First-principles data

Compound & Symmetry & Method & Enthalpy of formation [eV/atom] & experimental value \\
\hline
BaFeO$_{4}$ (barium iron oxide) & I4$_{1}$/amd & GGA-PBE & -1.75 & - \\
Cr3Si-type HgTi$_{3}$ & - & r²SCAN & -0.14 & - \\
V$_{3}$Mn$_{4}$Sb (vanadium manganese antimonide) & Im$\bar{3}$m & r²SCAN & -0.16 & - \\
SrPb$_{2}$PF$_{11}$ & P1 & LDA & -2.98 & - \\
CoFe$_{3}$Sc$_{2}$O$_{9}$ (cobalt iron scandium oxide) & Cm & r2SCAN+U & -2.27 & - \\
Na$_{2}$NiF$_{6}$ (sodium nickel fluoride) & P321 & r2SCAN+U & -2.32 & - \\
Cs$_{2}$KBiBr$_{6}$ (cesium potassium bismuth bromide) & C2/m & r2SCAN+rVV10 & -1.59 & - \\
Ca2CuO3 & Immm & r2SCAN+rVV10 & -2.47 & - \\
Pr$_{3}$CBr$_{5}$ & P$\bar{1}$ & r2SCAN+rVV10 & -1.82 & - \\
Na$_{2}$C$_{2}$O$_{5}$ & P2$_{1}$ & r²SCAN & -1.72 & - \\
Y$_{5}$Bi$_{3}$Br$_{6}$ (yttrium bismuth bromide) & P31m & GGA-PBE & -1.41 & - \\
Ca$_{5}$As$_{3}$H & P6$_{3}$/mcm & r2SCAN+rVV10 & -1.31 & - \\
LiClO$_{4}$ & P$\bar{1}$ & r2SCAN+rVV10 & -0.70 & LiClO4 (Pnma): formation enthalpy = -380.7 kJ/mol, or -0.6576 eV/atom (298 K) \\
Ti$_{3}$CdC$_{2}$ (titanium cadmium carbide) & P6$_{3}$/mmc & r²SCAN & -0.78 & - \\
ZnIn$_{2}$Te$_{4}$ (zinc indium telluride) & I$\bar{4}$ & HSEsol & -0.48 & - \\
HfTaW4 & F-43m & r²SCAN & -0.07 & - \\
Sc2Ir5B3 & P4/mbm & r²SCAN & -0.72 & - \\
Heusler GaVCo$_{2}$ & - & r²SCAN & -0.32 & formation enthalpy = -113 kJ/mol (at 298 K, by direct synthesis calorimetry) \\
Fe$_{2}$HfBr$_{10}$ (iron hafnium bromide) & C2/m & r2SCAN+rVV10 & -1.00 & - \\
intermetallic La$_{2}$Au$_{3}$Al$_{5}$ & Ibam & GGA-PBEsol & -0.73 & - \\
K$_{3}$AuSn$_{2}$O$_{3}$ (potassium gold tin oxide) & P$\bar{3}$m1 & vdW-DF3-opt2 & -1.30 & - \\
intermetallic Pd$_{2}$CuAl & P4/mmm & r²SCAN & -0.62 & - \\
Na$_{6}$AgCl$_{8}$ (sodium silver chloride) & I4/mmm & r²SCAN & -1.78 & - \\
intermetallic Cs$_{2}$NaYBi$_{2}$ & P$\bar{4}$m2 & r2SCAN+rVV10 & -0.75 & - \\